First-principles data

[LDA] Ge2SeSn2Te3, ultrathin sheet, +1.6% biaxial strain in its plane (remark: doubtful): CBM depth below vacuum = 3.99 eV
[PBE] CN4Nb4Ta (P3m1), +2.25% shear strain between [11-20] and [0001]: mean nearest-neighbour distance = 2.208 Å, shortest Ta nearest-neighbour distance = 2.198 Å, distance from tantalum to the furthest atom in its first coordination sphere = 2.261 Å
[revPBE] AlBe (R-3m): N(E) within ~0.2 eV of E_F = 0.285 states/eV per atom, Fermi-surface average of v_F = 12.91 10⁵ m/s, energy relative to the P-6m2 phase = -77.14 meV per atom
[r2SCAN] lithium niobite (P-3m1) (remark: doubtful: it includes the strain energy of another functional's geometry): total energy with respect to the P63/mmc-ordered phase = 524.1 meV per atom
[rigid-ion Morse (force field)] GeO8Si3 (P321), +2% biaxial strain in the (0001) plane (remark: doubtful): strain energy = 6.170 meV per atom, average in-plane stress (tensile positive) = 2.640 GPa
[PET-OMat-S (machine-learned potential)] InB3N2As2 (R3m) (remark: without LO-TO splitting): highest Γ-point phonon frequency = 1153 1/cm
[PBEsol] NbSSe, ultrathin sheet, +1.5% uniaxial strain in its plane, at right angles to a shortest lattice vector: mean nearest-neighbour distance = 2.500 Å, thickness between the outermost atoms = 3.211 Å, shortest S nearest-neighbour distance = 2.452 Å, distance from sulfur to the furthest atom in its first coordination sphere = 2.462 Å, transverse in-plane strain ε_trans = -0.482 %
[HSE06@PBE] BiGaO3 (R-3), on the lattice of BiInO3: theoretical minimum direct band gap = 2.645 eV
[PBE] CrN3TiZr (Imm2): N(E) within ~0.2 eV of E_F = 0.352 states/eV per atom, spin polarisation in the vicinity of the Fermi level = -15.80 %, max. atomic spin moment m_s = 2.124 μB
[LDA] In2Ga2N3As (Pmm2): ΔE_f = -0.33 eV per atom
[HSE06@PBE] MgCdZnO3 (P3m1): theoretical minimum direct band gap = 1.638 eV
[PBEsol] SSi3O8 (C2): ΔE_f = -2.28 eV per atom
[PBEsol] ZrRuSi (P-62m), -3% biaxial strain in the (0001) plane, other dimensions held: N(E) within ~0.2 eV of E_F = 0.438 states/eV per atom
[HSE06@PBE] GaLu3O6 (R3): theoretical minimum direct band gap = 5.632 eV
[PET-OMAD-S (machine-learned potential)] Na2SeSiZn2 (P4mm), -1.5% biaxial strain in the (001) plane: atomic volume = 20.0 Å³/atom
[GFN1-xTB (tight binding)] PtS2 (P-3m1), +3% uniaxial strain along [1-100]: strain energy = -198.2 meV per atom, tension-positive uniaxial stress = -1.937 GPa
[HSE06@PBE] Bi2BrCl4I, ultrathin sheet, +1% biaxial strain in its plane (remark: doubtful): valence band maximum below the vacuum level = 7.84 eV
[PBE+D3(BJ)] CdPTe3 (C2/m), +3.6% biaxial strain in the (001) plane, other dimensions held: mean nearest-neighbour distance = 2.546 Å, shortest Cd nearest-neighbour distance = 3.045 Å, distance from cadmium to the furthest atom in its first coordination sphere = 3.077 Å
[LDA] Ge2SiSn3 (Imm2), +1% biaxial strain in the (001) plane: atomic volume = 27.0 Å³/atom
[WC] SrCdF4 (P4/mmm): lowest q = 0 optical phonon frequency ν_opt (minus sign if imaginary) = 112.6 1/cm
[PBEsol] cadmium metaarsenate (P-31m), +0.75% biaxial strain in the (0001) plane: unit-cell parameter a = 4.916 Å, lattice parameter c = 4.857 Å, density = 5.852 g cm⁻³, mean nearest-neighbour distance = 1.908 Å, shortest O nearest-neighbour distance = 1.857 Å, distance from oxygen to the furthest atom in its first coordination sphere = 1.857 Å; vs expt.: unstrained CdAs2O6 (P-31m): a = 4.827, c = 4.866 Å (293 K, diffraction)
[PBE] MgSe3Zn2 (P3m1): elastic stiffness c13 = 33.99 GPa, elastic stiffness c33 = 93.07 GPa, elastic stiffness c44 = 17.83 GPa
[PBE] YScAl2N4 (Cmmm), at 4 GPa: atomic volume = 11.0 Å³/atom
[LDA] Ge2S3Se5Sn2, ultrathin sheet, +1.2% biaxial strain in its plane: hole effective mass (harmonic mean over directions) = 0.351 m₀